Simulation summary

At the DFT-PBEsol level, Mg5Se4Te (I4/m) shows a volume per atom of 21 Å^3/atom. At the MACE-MPA-0 (machine-learned potential) level, GaPbIO6 (P312, trigonal) shows a volume per atom of 15 Å^3/atom. Measurements on unstrained C9H5N (P-1) find a volume of 11.57 Å³/atom (173 K, diffraction). At the rVV10 level, C9H5N (P-1, triclinic) (+3% biaxial strain in the (010) plane) shows a volume per atom of 11 Å^3/atom. According to DFT-PBEsol, AuSbS (C2/m) has a volume per atom of 23 Å^3/atom. According to DFT (r2SCAN), Nb9AsO25 (P4/n, tetragonal) (+1.5% uniaxial strain along [110]) has a volume per atom of 14 Å^3/atom. According to DFT-PBEsol, SrNiPdInSi (Pma2, orthorhombic) has a volume per atom of 19 Å^3/atom. At the hybrid DFT (HSE06) level, TaRh2Al (P4/mmm, tetragonal) shows a volume per atom of 14 Å^3/atom. At the hybrid DFT (HSE06) level, Ta8Cr (I4/mmm, tetragonal) shows a volume per atom of 17 Å^3/atom. According to rSCAN, ScTaO4 (Cmmm, orthorhombic) (-2% uniaxial strain along [010]) has a volume per atom of 12 Å^3/atom. According to MACE-MPA-0 (machine-learned potential), CoNi2InSb (P-6m2, hexagonal) has a volume per atom of 16 Å^3/atom. According to hybrid DFT (HSE06), ordered PbS0.2Se0.8 (C2/m, monoclinic) (-1% biaxial strain in the (001) plane) has a volume per atom of 28 Å^3/atom. According to MACE-MPA-0 (machine-learned potential), Rh21B6Sn2 (Fm-3m, cubic) has a volume per atom of 13 Å^3/atom. At the DFT-PBEsol level, Sn2Si5C (I-4, tetragonal) (+1.2% biaxial strain in the (001) plane) shows a volume per atom of 20 Å^3/atom. According to MACE-MPA-0 (machine-learned potential), SrGaB2O6 (R-3) has a volume per atom of 12 Å^3/atom. According to PET-OMat-S (machine-learned potential), Zr3Pd5 (P4/mmm, tetragonal) (+2.25% uniaxial strain along [110]) has a volume per atom of 18 Å^3/atom. At the DFT (r2SCAN) level, CuIn3Sb2Se2 (P-4m2) shows a volume per atom of 30 Å^3/atom. According to DFT (r2SCAN), Y3ScGa4O12 (Pm, monoclinic) has a volume per atom of 11 Å^3/atom. At the DFT (r2SCAN) level, Ti2FePd9 (P4/mmm, tetragonal) shows a volume per atom of 15 Å^3/atom. Experiment gives unstrained Cu3Sn (Cmcm) a volume of 14.29 Å³/atom (293 K, diffraction). According to DFT-PBEsol, Cu3Sn (P63/mmc, hexagonal) (+2.4% biaxial strain in the (11-20) plane) has a volume per atom of 14 Å^3/atom. According to PET-OMat-S (machine-learned potential), Lu2ZnNi2 (Immm, orthorhombic) (-1.5% uniaxial strain along [100]) has a volume per atom of 17 Å^3/atom. At the vdW-DF2 level, ordered MoTiS1.5Te2.5 (P3m1, trigonal) shows a volume per atom of 27 Å^3/atom. According to DFT-PBEsol, NiAuPd3Al (P-6m2, hexagonal) has a volume per atom of 14 Å^3/atom. Experimentally, AgAlO2 (P63/mmc) has a volume of 11.09 Å³/atom (diffraction). At the DFT (LDA) level, delafossite AgAlO2 (R-3m, rhombohedral) shows a volume per atom of 11 Å^3/atom. In experiments on SrAgAs (P63/mmc), the volume is 24.55 Å³/atom (diffraction). According to DFT-PBEsol, SrAgAs (P-6m2) has a volume per atom of 25 Å^3/atom. At the DFT-PBEsol level, Ir2ZnAl (P42/mmc) shows a volume per atom of 13 Å^3/atom. At the r2SCAN+rVV10 level, LaCrCl2F4 (I4/mmm, tetragonal) (+1% biaxial strain in the (001) plane) shows a volume per atom of 23 Å^3/atom. Measurements on unstrained Mo3S4 (R-3) find a volume of 18.99 Å³/atom (diffraction). According to DFT-PBEsol, Mo3S4 (R-3, rhombohedral) (-0.75% uniaxial strain along [1-100]) has a volume per atom of 19 Å^3/atom. According to MACE-MPA-0 (machine-learned potential), BaMn2NP (Cmcm, orthorhombic) (at 7.5 GPa) (remark: not the ground state) has a volume per atom of 14 Å^3/atom. At the DFT-PBEsol level, AgS (C2/c, monoclinic) shows a volume per atom of 19 Å^3/atom. According to DFT (r2SCAN), RuTi2O6 (P312) (+1.5% biaxial strain in the (0001) plane) has a volume per atom of 10 Å^3/atom. Experimentally, InSb (F-43m) has a volume of 33.98 Å³/atom (diffraction). At the BEEF-vdW level, InSb (R-3m) shows a volume per atom of 30 Å^3/atom. According to DFT-PBEsol, Nb2C (P-3m1, trigonal) (+2% biaxial strain in the (11-20) plane) has a volume per atom of 14 Å^3/atom.